With DFT (PBEsol), we obtain for RbHS in I4/m (remark: without LO-TO splitting) an ω_max(Γ) of 2296 cm⁻¹.

With MACE-MPA-0 (machine-learned potential), we obtain for cubic BaIn2O4 in #227 (remark: without LO-TO splitting) an ω_max(Γ) of 538 cm⁻¹.

Calculations on Hf4S5Te3 in P3m1 with rVV10 (remark: without LO-TO splitting) yield an ω_max(Γ) of 304 cm⁻¹.

Calculations on tetragonal BaYSe2F in #123 with DFT (PBEsol) (remark: without LO-TO splitting) yield an ω_max(Γ) of 431 cm⁻¹.

With r2SCAN meta-GGA, we obtain for cubic PdSn2 in #225 (-1.5% uniaxial strain along [001]) (remark: without LO-TO splitting) an ω_max(Γ) of 140 cm⁻¹.

Calculations on orthorhombic Sc3PS2 in #71 with r2SCAN meta-GGA (remark: without LO-TO splitting) yield an ω_max(Γ) of 361 cm⁻¹.

With PET-OMat-S (machine-learned potential), we obtain for monoclinic ordered Ba0.25Sr0.75AgSb in #12 (remark: without LO-TO splitting) an ω_max(Γ) of 153 cm⁻¹.

With r2SCAN meta-GGA, we obtain for trigonal GaSb2BAs4 in #156 (on the lattice of GaAl2BAs4) (remark: without LO-TO splitting) an ω_max(Γ) of 617 cm⁻¹.

Calculations on wurtzite InAs (-1.6% uniaxial strain along [0001]) with r2SCAN meta-GGA (remark: without LO-TO splitting) yield an ω_max(Γ) of 214 cm⁻¹. As measured, InAs (P63mc) has a highest zone-centre phonon of 217.2 cm⁻¹ (nanostructure, 78 K, Raman scattering).

Calculations on tetragonal ordered Ta2.5Nb0.5Rh in #115 with PET-OMAD-S (machine-learned potential) (remark: without LO-TO splitting) yield an ω_max(Γ) of 268 cm⁻¹.

With DFT (PBEsol), we obtain for orthorhombic ordered Sc0.25Al0.75N in #38 (at 20 GPa) (remark: without LO-TO splitting) an ω_max(Γ) of 793 cm⁻¹.

Calculations on InAl4SbAs4 in R3m (-0.5% biaxial strain in the (11-20) plane) with PET-OMAD-S (machine-learned potential) (remark: without LO-TO splitting) yield an ω_max(Γ) of 366 cm⁻¹.